Calculated properties

Crystal, Symmetry, System, Method, Remark, Result, experiment
FeCoB2, "Amm2, orthorhombic", "+3% biaxial strain in the (100) plane, other dimensions held", DFT-LDA, -, DOS within ~0.2 eV of EF 0.686 states/eV per atom; mean magnitude of the group velocity on the Fermi surface 2.021 10⁵ m/s; spin polarization around the Fermi energy -38.38 %; maximum local spin moment 1.251 Bohr magnetons, -
Hf3V2O10, "R-3m, rhombohedral", -, DFT (PBEsol), -, atomic volume 10 Å3/atom, -
C13H11Br2N2Sb, "Cm, monoclinic", +1.6% biaxial strain in the (001) plane, DFT (PBEsol), doubtful, CBM effective mass 3.41 m_0, -
MgLaYAl, P-43m, -, r2SCAN meta-GGA, -, ΔHf -0.3 eV/atom, -
Mn4FePtNi4, "P4mm, tetragonal", -0.8% biaxial strain in the (001) plane, AM05, -, net magnetic moment μ 2.0 μB/atom, -
C18H10Cl2O2Se2, "P-1, triclinic", -, r2SCAN+D3(BJ)-ATM, -, atomic volume 11 Å3/atom, -
Sr2Cr3O5, "Cmmm, orthorhombic", -, r2SCAN meta-GGA, -, calculated bandgap energy 0.0 eV, -
CsK2AsO4, I-42m, +0.5% uniaxial strain along [110], r2SCAN meta-GGA, -, energy difference ΔE with respect to the unstrained lattice 0.014 meV/atom; longitudinal stress in uniaxial tension (+) or compression (−) 0.076 GPa, -
In3AlP4, "Cm, monoclinic", -, HSE06@PBE, -, calculated min. direct gap 1.868 eV, "In3AlP4 (alloy, P63mc): band gap 2.05 eV (nanostructure, 300 K, cathodoluminescence)"
AlMo3, "Immm, orthorhombic", -, MACE-MPA-0 (machine-learned potential), -, min. optical phonon freq. at Γ (imag. as negative) 138.7 cm⁻¹, -
Mn2GeCl6, "C2/m, monoclinic", -, HSE06 hybrid DFT, -, net magnetic moment μ 1.1 μB/atom, -
MnCo7, "Fm-3m, cubic", -, OFR2, -, DOS within ~0.2 eV of EF 1.048 states/eV per atom; spin polarization around the Fermi energy -33.05 %; maximum local spin moment 2.818 Bohr magnetons, -
SrFeCr2O8, "P-3m1, trigonal", -, r2SCAN meta-GGA, -, DOS within ~0.4 eV of EF 0.242 states/eV per atom; spin polarization around the Fermi energy -99.51 %; maximum local spin moment 3.783 Bohr magnetons, -
Ca2MgRh2, Immm, -, r2SCAN meta-GGA, -, K0 68 GPa, -
RbGaAsH, "P6_3mc, hexagonal", on the lattice of RbAlAsH, DFT-LDA, -, calculated bandgap energy 0.7 eV, -
ScS4, "P4/mcc, tetragonal", -, DFT (PBEsol), -, atomic volume 19 Å3/atom, -
Ag2SiSe3, Cc, on the lattice of Ag2SiS3, r2SCAN meta-GGA, -, calculated min. direct gap 1.832 eV, -
TiNiZn5, "P4/mmm, tetragonal", +2.4% biaxial strain in the (001) plane, r2SCAN meta-GGA, -, unit-cell parameter a 4.180 Å; unit cell dimension c 5.899 Å; calculated density 6.985 g cm⁻³; mean nearest-neighbor separation 2.512 Å; shortest Zn nearest-neighbour distance 2.443 Å; longest Zn–X distance (X = first-shell neighbor) 2.955 Å, -
cubic BaTiO3, Pm-3m, +4.5% shear strain between [001] and [110], DFT (PBEsol), doubtful, min. optical phonon freq. at Γ (imag. as negative) -191.0 cm⁻¹, -
CaPdCu, "Imma, orthorhombic", -, DFT (PBEsol), -, atomic volume 17 Å3/atom, -
Pt7Ni5, Pmm2, -2% biaxial strain in the (010) plane, HSE06 hybrid DFT, -, net magnetic moment μ 0.6 μB/atom, -
C8H7BrO2, "P-1, triclinic", -, DSH, -, calculated min. direct gap 5.009 eV, -
C18H14O2Se2, "P-1, triclinic", -, r2SCAN+D3(BJ), -, atomic volume 11 Å3/atom, -
Zn2SeS, Pmc21, -, HSE06 hybrid DFT, -, calculated bandgap energy 2.8 eV, -
Co6PtNi, "C2/m, monoclinic", -2.4% uniaxial strain along [100], r2SCAN meta-GGA, -, net magnetic moment μ 1.5 μB/atom, -
Fe5Co3PtNi, "P4mm, tetragonal", -1.5% uniaxial strain along [110], DFT (PBEsol), -, unit-cell parameter a 2.667 Å; unit cell dimension c 16.03 Å; calculated density 10.34 g cm⁻³; mean nearest-neighbor separation 2.431 Å; shortest Pt nearest-neighbour distance 2.650 Å; longest Pt–X distance (X = first-shell neighbor) 2.670 Å, -
ZnAl2O4 spinel, "Fd-3m, cubic", +4.5% shear strain between [001] and [110], DFT-LDA, -, CBM effective mass 0.35 m_0, -
Sr2MnWO6, "P2_1/c, monoclinic", +1.6% biaxial strain in the (100) plane, CHGNet 0.3.0 (machine-learned potential), not the ground state, energy difference ΔE with respect to the unstrained lattice 3.214 meV/atom; half-trace of the in-plane stress tensor (compression negative) 2.371 GPa, -
K2TaNbO6, "P4/mmm, tetragonal", -, DFT (PBEsol), -, calculated bandgap energy 1.6 eV, KTa0.5Nb0.5O3 (alloy): band gap 3.6 eV
KV2Br6, P-31m, spins alternating (0001) planes, r2SCAN meta-GGA, -, unit-cell parameter a 6.733 Å; unit cell dimension c 7.214 Å; calculated density 3.637 g cm⁻³; mean nearest-neighbor separation 2.666 Å, -
hollandite TiO2, "I4/m, tetragonal", -, r2SCAN meta-GGA, -, calculated min. direct gap 3.061 eV, "TiO2 (anatase, I41/amd): smallest direct gap 3.5 eV"
MgZn5Se2Te4, P3m1, +2.25% uniaxial strain along [1-100], DFT (PBEsol), -, atomic volume 27 Å3/atom, -